DFT results

[r²SCAN+SOC] InHg (space group R-3m, no. 166), +1.2% biaxial strain in the (0001) plane: average volume per atom = 25.5 Å3/atom; vs lab value: unstrained InHg (R-3m): volume = 24.12 Å³/atom (diffraction)
[MACE-MPA-0+D3(BJ) (machine-learned potential)] B2AsSb (space group R3m, no. 160), +1% uniaxial strain along [0001]: average volume per atom = 15.9 Å3/atom